Cu2HgSnSe2S2 [Fmm2] | HSE06 | calculated smallest direct gap: 0.571 eV
monoclinic NbAlLu2O7 [Cm] | MACE-MPA-0 (machine-learned potential) | bulk modulus: 120 GPa
tetragonal CuF2 [P4_2/mnm] | PBEsol | density: 5.019 g/cm³ | lattice constant a: 4.644 Å | lattice constant c: 3.115 Å | mean distance from the Cu site to its 6 nearest neighbours: 2.017 Å; vs measured: CuF2 (P21/c): density = 4.85 g/cm³
hexagonal AlSnIr2Zr2 [P-6m2] | r2SCAN+rVV10 | density of states within about 0.2 eV of the Fermi level: 0.614 states/eV per atom
monoclinic PdNb [P2/m] | LDA | density of states within about 0.2 eV of the Fermi level: 0.733 states/eV per atom
rhombohedral ZnCdSeTe [R3m] | PET-MAD-S 1.6 (machine-learned potential) | lowest optical phonon at the zone centre (negative if imaginary): 39.29 cm⁻¹
rhombohedral RuO3 [R-3c] | MS-B86bl | calculated band gap: 0.0 eV
trigonal MnSe [P-3m1], ε_biax = -2% in the (0001) plane | LDA (VWN) | largest spin moment on one atom: 3.801 μB
SnSiO4 [P312], +1.5% biaxial strain in the (0001) plane | r2SCAN | lattice constant a: 5.379 Å | lattice constant c: 19.00 Å | density: 2.941 g/cm³ | mean distance to the nearest neighbour: 1.760 Å | shortest distance from Si to its first shell of neighbours: 1.603 Å | longest distance from Si to its first shell of neighbours: 1.631 Å
C7H8N4Se [P21] | rMGGAC | hole mass (harmonic mean over directions): 3.493 m_e
rhombohedral Ag3NO3Se [R3c], +1% axial strain in the [1-100] direction | r2SCAN | lattice constant a: 8.507 Å | lattice constant c: 11.54 Å | density: 6.455 g/cm³ | mean distance to the nearest neighbour: 1.866 Å | shortest distance from Ag to its first shell of neighbours: 2.149 Å | longest distance from Ag to its first shell of neighbours: 2.184 Å; vs measured: unstrained Ag3NO3Se (R3c): a = 8.462, c = 11.372 Å (crystal structure determination)
trigonal Ge2Sn3S2Se8 [P3m1] | HSE06+D3 | calculated smallest direct gap: 1.094 eV